Computed values

In the lab, unstrained InP (sphalerite, F-43m) shows a band gap of 1.3 eV.
Q: What does PBE0-1/3 give for zinc-blende InP (F-43m) (+2.4% shear strain between [110] and [001])?
A: The calculated Eg^dir is 2.440 eV.

In experiments on unstrained ZnTiO3 (ilmenite, R-3), the static permittivity is 19 (ceramic, microwave, 10 GHz).
Q: What does DFT-r2SCAN give for LiNbO3-type ZnTiO3 (R3c) (+3% biaxial strain in the (0001) plane, other dimensions held)?
A: The static relative permittivity is 42.

Q: What does DFT-HSE06 give for Cu3Zn2Al (Cmmm, no. 65)?
A: The minimum optical phonon frequency ω_min at the Γ point (imaginary modes negative) is 23.59 cm⁻¹.

Task: estimate the HSE06+D3(BJ) result for ZnBiI (Cmcm, no. 63) (under uniaxial strain of +0.8% in the [001] direction).
Answer: calculated bandgap energy 0.5 eV

Q: What does DFT-HSE06 give for LaAgZnSb2 (P3m1, no. 156)?
A: The calculated bandgap energy is 0.3 eV.

Q: What does DFT-PBEsol give for YGaF6 (Fm-3m, no. 225) (biaxially strained by -1% in the (001) plane)?
A: The mean atomic volume is 16 Å³ per atom.

In the lab, unstrained CdS (P63mc) shows a band gap of 2.42 eV.
Task: estimate the DFT-HSE06 result for rock-salt cadmium monosulfide (Fm-3m, no. 225) (under uniaxial strain of +4.5% in the [001] direction).
Answer: calculated bandgap energy 1.0 eV

Task: estimate the evGW0@PBEsol result for CaBr3 (P-1).
Answer: calculated bandgap energy 4.4 eV

Q: What does DFT-PBEsol give for ordered Hg0.25Zn0.75S (Cm, no. 8) (remark: doubtful)?
A: The average high-frequency dielectric constant is 6.849 and the direction-averaged n(0) is 2.617.

Q: What does DFT (LDA) give for Na2PbHgCl6 (R3, no. 146) (under uniaxial strain of +1.5% in the [1-100] direction)?
A: The energy relative to the unstrained structure is 0.265 meV per atom and the σ (uniaxial, tension positive) is 0.229 GPa.

Task: estimate the MACE-MPA-0 (machine-learned potential) result for La2W4PbSiGe2C2 (I4mm, no. 107).
Answer: Voigt–Reuss–Hill shear modulus 64.21 GPa, E_VRH 166.1 GPa, elastic constant C11 310.4 GPa, elastic constant C12 171.1 GPa, elastic constant C13 85.91 GPa and elastic constant C33 114.8 GPa

Q: What does WC give for BaZnBiF (P4/nmm, no. 129)?
A: The calculated bandgap energy is 0.0 eV.

Q: What does BEEF-vdW give for CaH2CdO2Cl2 (P3m1, no. 156)?
A: The mean atomic volume is 17 Å³ per atom.

Q: What does DFT-HSE06 give for PtIr2Si4 (R-3m, no. 166) (P = 3 GPa)?
A: The calculated bandgap energy is 0.0 eV.

Q: What does DFT (LDA) give for Ta2NbIn (P4/mmm, no. 123)?
A: The N(E) within ~0.2 eV of EF is 0.573 states/eV per atom.

Task: estimate the HSE03 result for Fe3SnAl2 (P4/mmm, no. 123).
Answer: N(E) within ~0.2 eV of EF 0.290 states/eV per atom, near-EF spin polarization 11.93 % and max. atomic spin moment ms 2.888 μB